Calculated properties

With PET-OMAD-S (machine-learned potential), we obtain for monoclinic Si₈C₇Ge (Pm, No. 6) (+1.2% axial strain in the [001] direction) a volume of 11.5 Å³/atom. Calculations on trigonal Hf₂ZrS₅Se (P3m1, No. 156) ((0001) biaxial strain, ε = -0.75%) with r2SCAN+D3(BJ) yield a lattice constant a of 3.630 Å, a lattice constant c of 17.79 Å, a density of 5.625 g/cm³, a mean distance to the nearest neighbour of 2.552 Å, a shortest distance from S to its first shell of neighbours of 2.523 Å and a longest distance from S to its first shell of neighbours of 2.554 Å. With PBE+U, we obtain for monoclinic Ba₂MnInF₉ (P2₁, No. 4) a formation energy of -3.51 eV/atom. With PBE, we obtain for orthorhombic CaCdZn (Ima2, No. 46) ((001) biaxial strain, ε = +3%) a longest distance from Cd to its first shell of neighbours of 3.535 Å and a strain normal to the (001) plane of -2.662 %. Calculations on monoclinic ordered W₀.₅Mo₀.₅Se₁.₇₅Te₀.₂₅ (Cm, No. 8) ((100) biaxial strain, ε = -0.75%) with GFN1-xTB (tight binding) (remark: doubtful: it relaxed to a cell whose proportions differ from the given one's by over 8%) yield an energy relative to the unstrained cell of 1.157 meV/atom and a mean in-plane stress, positive in tension of -1.288 GPa. With PBE, we obtain for trigonal ordered Cd₀.₅Hg₀.₅Se₀.₅Te₀.₅ (P3m1, No. 156) a formation energy of -0.33 eV/atom. With GLLB-SC, we obtain for orthorhombic Zn₂Cd₄SeTe₅ (Pmm2, No. 25) a hole mass (harmonic mean over directions) of 0.208 m_e. With PBEsol, we obtain for monoclinic In₆Se₇ (P2₁/m, No. 11) (pressure: 0.5 GPa) a volume of 25.0 Å³/atom. In experiments on In6Se7 (P21) at ambient pressure, the volume is 25.55 Å³/atom (diffraction). Calculations on a free-standing 2D crystal of ordered W₀.₅Mo₀.₅Te₂ (uniaxial ε = -1% along the shortest lattice translation) with r2SCAN yield a work function of 4.59 eV. With PBE, we obtain for a free-standing 2D crystal of nickel(II) oxide (NiO) (biaxial in-plane strain ε = +2%) (remark: doubtful) a density of states within about 0.2 eV of the Fermi level of 0.708 states/eV per atom. Calculations on hexagonal WSeTe (P6̄m2, No. 187) ((0001) biaxial strain, ε = +1.5%) with rev-vdW-DF2 yield a volume of 24.2 Å³/atom. With PBEsol, we obtain for CoPdSn4 (P4/mmm) (remark: without LO-TO splitting) a highest zone-center phonon frequency of 187 cm-1. Calculations on rhombohedral ordered Cd₀.₅Hg₀.₅S₀.₅Se₀.₅ (R3m, No. 160) with HSE06 yield a calculated band gap of 0.77 eV. With optB88-vdW, we obtain for delafossite PdCoO₂ (R3̄m, No. 166) (pressure: 3 GPa) a volume of 10.4 Å³/atom. With HSE06, we obtain for cubic ordered PbTe₀.₇₅Se₀.₂₅ (Pm3̄m, No. 221) (lattice parameters set to Ba₄Te₃Se values) a calculated band gap of 0.75 eV. Calculations on ZrTiS4 (P-3m1) with LDA yield a volume of 19.2 Å³/atom.